| crystal | symmetry | case | functional | remark | result | measured |
|---|---|---|---|---|---|---|
| Th3P4-type Pa3As4 | - | neutral As vacancy (VAs), 28-site supercell, μ_As at the As-rich limit | rMS-RPBEl | doubtful: it includes the strain energy of another functional's geometry | E_form 3.24 eV | - |
| Heusler NbCo2Al | Fm-3m | - | AM05 | - | DOS within ~0.4 eV of EF 0.641 states/eV per atom; spin polarisation near the Fermi level 1.92 %; maximum site-projected spin moment 0.954 μ_B | ordered moment 0.67 μB (for Co) |
| Mg5Y3 | Cmmm | substitutional Ca on the Mg site (CaMg) (site 3 of 3), 1 of 20 replaced | GGA-PBEsol | - | substitutional energy 0.73 eV | - |
| ScNbN2 | P63/mmc | (11-20) surface, 7.6 Å film | GGA-PBEsol | - | γ_surf 3.23 J/m^2 | - |
| ordered Ga0.5Al0.5P(11-20) | R-3m | 7.7-Å-thick slab | HSE | - | mean nearest-neighbor separation 2.270 Å; separation of the film's two opposite outermost atomic planes 6.208 Å; shortest nearest-neighbor distance 2.183 Å | - |
| Sr3In2Sn2 | Immm | substitutional Ge on the Sn site (GeSn), 1 of 10 replaced | HSE | - | DOS within ~0.4 eV of EF 0.274 states/eV per atom | - |
| MgZnIn4Si2N8 | Amm2 | - | r²SCAN | - | reciprocal of the direction-averaged inverse hole effective mass 1.040 m_e; mixing enthalpy with respect to I-42m MgIn2SiN4 and I-42m ZnIn2SiN4 0.351 meV per atom | - |
| CrIn2Se4 | Imma | - | GGA-PBEsol | - | DOS within ~0.4 eV of EF 0.311 states/eV per atom; spin polarisation near the Fermi level -2.20 %; maximum site-projected spin moment 3.014 μ_B | - |
| Heusler MgNi2In(110) | - | 8.6-Å-thick slab | r²SCAN | - | mean nearest-neighbor separation 2.576 Å; separation of the film's two opposite outermost atomic planes 7.019 Å; shortest nearest-neighbor distance 2.496 Å | - |
| WRu3CoSi5 | P4mm | - | r2SCAN+rVV10 | - | DOS within ~0.2 eV of EF 0.452 states/eV per atom | - |
| Mn3Ru2CoAs3 | Amm2 | - | r2SCAN+rVV10 | doubtful: it includes the strain energy of another functional's geometry | enthalpy of formation -0.37 eV atom⁻¹ | - |
| In2GaScO6 | P1 | - | r²SCAN | - | a 3.273 Å; lattice parameter b 6.673 Å; lattice parameter c 6.302 Å; crystal density 5.651 g cm⁻³; mean nearest-neighbor separation 1.973 Å; average bond length from Sc to its 6 closest atoms 2.132 Å | - |